Computed values

tetragonal ZrSiS (space group P4/nmm), substitutional chlorine on the sulfur site (Cl_S), 1-in-8 replacement / r²SCAN / length of lattice vector a 3.554 Å / length of lattice vector c 8.174 Å / doped-site bond distance d_avg, averaged over the 5 nearest neighbours 2.771 Å / volumetric strain based on volume per atom 0.613 %
monoclinic gallium aluminum nitride Ga3AlN4 (space group Cm), neutral hydrogen interstitial defect (H_i), 32-site supercell, all Δμ = 0 relative to the elemental phases / PET-OMat-S (machine-learned potential) / formation enthalpy 1.79 eV
orthorhombic GaInSc4Al2N8 (space group Cmmm) / SevenNet-l3i5 (machine-learned potential) / B_0 208 GPa
rhombohedral gallium iron oxide GaFe3O6 (space group R3) / PBE+U (remark: doubtful: it includes the strain energy of another functional's geometry) / enthalpy of mixing ΔH_mix from the R-3c end members Fe2O3 and Ga2O3 -172.7 meV per atom
(10-10) trigonal Mg6SeTe5 surface (space group P-3m1), 10.7-Å-thick slab / revPBE (remark: doubtful: the gap is so narrow that the bands may be crossed or inverted) / calculated smallest direct gap 0.730 eV
CsYCdN2 (space group P222) / optB88-vdW / hole effective mass (harmonic mean over directions) 1.250 m0
PtPdSi2 (space group P21/m), (010) surface, 5.3 Å film / LDA / surface energy 1.76 J m⁻²
orthorhombic hafnium nitride HfN (space group Immm) / PW91 / calculated VBM–CBM gap 0.00 eV; vs measured: HfN (Fm-3m): band gap = 0 eV (a metal, no gap)
(010) TiO2-II surface (space group Pbcn), 11.0-Å-thick slab / PBEsol / avg. NN distance r_NN 1.842 Å / vertical distance between the film's topmost and bottommost nuclei 9.791 Å / shortest nearest-neighbor distance 1.797 Å
cubic Mn6FeCu intermetallic (space group Pm-3), substitutional hafnium on the manganese site (Hf_Mn), 16.7% Hf doping / PBE / doped-site bond distance d_avg, averaged over the 14 nearest neighbours 2.711 Å
(100) orthorhombic indium aluminum phosphide In4AlP5 surface (space group Imm2), 6.2-Å-thick slab / PBE+D3 / electron affinity (EA) 4.50 eV
ruthenium germanide RuGe2, slab model of the (111) surface, roughly 14 Å in thickness, outermost Ge sites occupied by Ag / LDA / calculated VBM–CBM gap 0.00 eV
cinnabar-type HgTe, substitutional gallium on the mercury site (Ga_Hg), 1-in-12 replacement / PBE / length of lattice vector c 10.53 Å / doped-site bond distance d_avg, averaged over the 2 nearest neighbours 2.676 Å / volumetric strain based on volume per atom -2.708 %
aluminum nitride AlN, atomically thin sheet / revPBE+D3(BJ) / IP 5.20 eV
rhombohedral GeSi9 (space group R3m), neutral silicon vacancy (V_Si) (site 1 of 9), in the silicon-rich limit, using a cell of 30 atoms / rSCAN (remark: doubtful: it includes the strain energy of another functional's geometry) / formation enthalpy 3.96 eV
W2S3Se (space group P3m1), neutral W interstitial, under +1% of biaxial strain in the (0001) plane, 24-atom cell / PBE+D3(BJ) (remark: doubtful: the cells may differ in a second way, such as a distortion that only some of them made, so their differences needn't come from the stated change) / calculated HOMO-LUMO gap 0.000 eV
monoclinic palladium platinum telluride PdPtTe4 (space group C2/m) / SevenNet-l3i5 (machine-learned potential) / B_0 46 GPa
trigonal CoCuAl3 intermetallic (space group P3m1) / WC / density of states N(E) averaged over approximately E_F ± 0.2 eV 0.273 states/eV per atom
(10-10) hexagonal tantalum vanadium silicide Ta2V3Si surface (space group P63/mmc), 12.7-Å-thick slab / PBEsol / surface energy 3.03 J m⁻²
rhombohedral MgCu3 intermetallic (space group R-3m) / revPBE / density of states N(E) averaged over approximately E_F ± 0.2 eV 0.286 states/eV per atom / ⟨v_F⟩ 10.29 10⁵ m/s
trigonal NiMnSeTe (space group P3m1) / PBE (remark: doubtful) / atomic volume 18.8 Å^3/atom
hexagonal tungsten molybdenum tantalum nitride WMo2TaN4 (space group P-6m2) / AM05 / density of states N(E) averaged over approximately E_F ± 0.4 eV 0.342 states/eV per atom
triclinic tantalum niobium phosphide TaNbP2 (space group P1) / HSE06 / calculated HOMO-LUMO gap 0.030 eV
SrAl2Si2 (space group P-3m1) / MACE-MPA-0 (machine-learned potential) / atomic volume 22.6 Å^3/atom
α-GeS, atomically thin sheet, 4 layers thick / rev-vdW-DF2 / electron affinity (EA) 3.81 eV; vs measured: GeS (Pnma): electron affinity = 4.11 eV (photoemission ionisation energy minus band gap)
Fe2PtPd (space group I4/mmm), (100) surface, 3.8 Å film / PBEsol / surface energy 2.23 J m⁻²
monoclinic Mo2Ta2S5Te3 (space group Cm) / r²SCAN (remark: doubtful: it includes the strain energy of another functional's geometry) / ΔH_f -0.75 eV/atom
orthorhombic La3Au4Sn4 intermetallic (space group Immm) / PET-MAD-S 1.6 (machine-learned potential) / isotropic shear modulus μ (Hill approximation) 29.43 GPa / VRH Young's modulus 77.65 GPa / max. Γ phonon freq. (computed cell) 178.8 1/cm
(11-20) hexagonal MoP surface, 4.8-Å-thick slab / PBEsol (remark: doubtful) / density of states N(E) averaged over approximately E_F ± 0.2 eV 0.405 states/eV per atom
tetragonal LiAg intermetallic (space group P4/mmm) / PBE+D3(BJ) / density of states N(E) averaged over approximately E_F ± 0.4 eV 0.302 states/eV per atom
(010) orthorhombic GaAl2P2As surface (space group Imm2), 11.7-Å-thick slab / HSE06@PBE / electron affinity (EA) 4.04 eV
monoclinic vanadium molybdenum oxide V2MoO8 (space group P2) / LAK / hole effective mass (harmonic mean over directions) 1.986 m0